{"compound": "Pr2Hf2O5S2", "space_group": "No. 139", "method": "PBEsol", "volume [Å³ per atom]": 16.7}
{"compound": "Co2AlGe", "space_group": "No. 225", "method": "r²SCAN", "volume [Å³ per atom]": 11.5}
{"compound": "Cs2CdSnTeSe3", "space_group": "No. 36", "method": "r²SCAN", "volume [Å³ per atom]": 35.8}
{"compound": "C18H10F2N2O4", "space_group": "No. 2", "system": "under 2 GPa pressure", "method": "r2SCAN+D3(BJ)", "volume [Å³ per atom]": 9.0, "lab value": "C18H10F2N2O4 (P-1) at ambient pressure: volume = 10.92 Å³/atom (293 K, diffraction)"}
{"compound": "Hf3TiFe8", "space_group": "No. 160", "system": "ε_biax = +0.75% in the (10-10) plane", "method": "PBEsol", "remark": "doubtful", "volume [Å³ per atom]": 13.4}
{"compound": "Mn6FeInO2", "space_group": "No. 225", "system": "ε_biax = -1.2% in the (001) plane", "method": "SevenNet-0 (machine-learned potential)", "volume [Å³ per atom]": 16.5}
{"compound": "CsPbCO3H", "space_group": "No. 187", "system": "under 4.5 GPa pressure", "method": "r²SCAN", "volume [Å³ per atom]": 16.5}
{"compound": "Ag3In2Sn2", "space_group": "I4mm", "system": "-1% biaxial strain in the (001) plane", "method": "PBEsol", "volume [Å³ per atom]": 21.4}